Simulation summary

When Mn2Ti (space group I4/mmm) is calculated with WC, the V/N is 12 Å³ per atom. As measured, Mn2Ti (P63/mmc) has a volume of 13.27 Å³/atom (diffraction).